DFT results

Ag-In compound Ag3In2 (P-3m1, no. 164), (0001) facet; r²SCAN; surface energy σ: 0.9 J m-2
ZnIn2Se4 (zinc indium selenide) (I-4, no. 82); strained cells' stresses (r2SCAN); longitudinal elastic constant supplied to AMSET: 61 GPa
MgGa2GeN4 (Pmn2_1, no. 31); r2SCAN with independent particles and G0W0's gap, at 589 nm; refractive-index anisotropy Δn at 589 nm (when below the direct energy gap): 0.017; index of refraction at λ = 589 nm (if hν is below the direct bandgap): 2.18
LuPdP (Pnma); r2SCAN+rVV10; G-modulus: 74 GPa; Young's modulus: 188 GPa
Sr3MoN4 (strontium molybdenum nitride) (C2/c, no. 15), (001) facet; r²SCAN; ionization energy: 3.0 eV
RbSb2Se4 (P-1, no. 2); r²SCAN; G-modulus: 9 GPa; Young's modulus: 21 GPa
LiFeGe2O6 (C2/c, no. 15); r2SCAN+U; wavenumber of the lowest optical phonon at the Γ point: 86 cm⁻¹
Sr-In-Bi compound Sr5In2Bi6 (Pbam, no. 55), (120) facet; r2SCAN+rVV10; surface energy σ: 0.5 J m-2
(130)-oriented K2Si2S5 surface (C2/c, no. 15); r2SCAN+rVV10; surface energy σ: 0.3 J m-2
Zn2V4O9 (P-1); r2SCAN+U; atomic volume: 10 A^3/atom
AuAlO2 (R-3m), (01-12) surface; r²SCAN; surface energy σ: 1.0 J m-2
Cu2ZnGeTeSe3 (Cm); HSE; calculated bandgap energy: 0.6 eV
Ca2BiMnO6 (P21/c); r²SCAN; ΔE_f: -2.3 eV atom⁻¹
MgNi4O8 (magnesium nickel oxide) (R-3m, no. 166), temperature: 300, mass of: Mg, mass: 137.0; Boltzmann equation in the hybrid HSE06, with Mg's mass set to 137; mean relative phonon linewidth at 300 K (BTE, HSE06, one element's mass changed): 0.80 %; coherence fraction κ_C/κ_L at 300 K (HSE06 phonon BTE, one element's mass changed): 2.00 %; Γ_4ph/Γ_total of heat-carrying modes (300 K, BTE, HSE06, modified mass for one element): 5.0 %; median mean free path for heat conduction at 300 K from the phonon Boltzmann equation with HSE06 and a modified mass for one element: 31.1 nm
NaPO3 (P2_1/c, no. 14); r²SCAN; atomic volume: 12 A^3/atom [experiment: volume = 13.12 Å³/atom (diffraction)]
WNi6Al (P4/mmm); r²SCAN; net magnetization: 0.0 Bohr magnetons per atom
Hf2Ni21B6 (Fm-3m); r²SCAN; ΔE_f: -0.4 eV atom⁻¹
alpha-BiB3O6; AMSET without the carriers' screening of phonons (r2SCAN's bands fitted to HSE06's, with spin-orbit coupling); S (AMSET, n_e = 10¹⁹ cm⁻³, T = 900 K): -578 uV/K; Fröhlich scattering rate for electrons in the pristine material at 900 K: 1650.1 per ps; polar optical phonon (POP) fraction of intrinsic electron scattering at 900 K: 67 %
MnO(SeO4) (C2/c, no. 15); r²SCAN; net magnetization: 0.0 Bohr magnetons per atom
CuSi (Immm), (001) surface; r²SCAN; work function φ: 4.0 eV
Mn-Au compound MnAu (P4/mmm, no. 123); r²SCAN; atomic volume: 16 A^3/atom
inverse spinel Zn2SnO4 (Imma, no. 74); r²SCAN; r2SCAN phonon thermal conductivity in the a direction at 300 K from Boltzmann transport theory: 12.06 W/m-K; r2SCAN lattice thermal conductivity κ_L in the b direction at 300 K from the phonon Boltzmann equation: 14.96 W/m-K; κ_L along c at 300 K (r2SCAN-BTE): 11.42 W/m-K; r2SCAN BTE mean free path Λ_50 at 50% thermal conductivity accumulation at 300 K: 139.7 nm; Tr(κ_L)/3 of the isotopically pure material at 300 K (BTE, r2SCAN functional): 13.05 W/m-K; fractional four-phonon contribution to the inverse lifetime of heat-carrying phonons at 300 K from Boltzmann transport theory at the r2SCAN level: 6.9 %
ReAlGe (rhenium aluminum germanide) (P4/nmm, no. 129); r²SCAN; net magnetization: 0.0 Bohr magnetons per atom
Fe5Co4Ge (C2/m); Meep, on r2SCAN; wire-grid polarizer extinction ratio at 193 nm: 19.3 dB; TM transmittance of the wire-grid polarizer at 193 nm: 27 %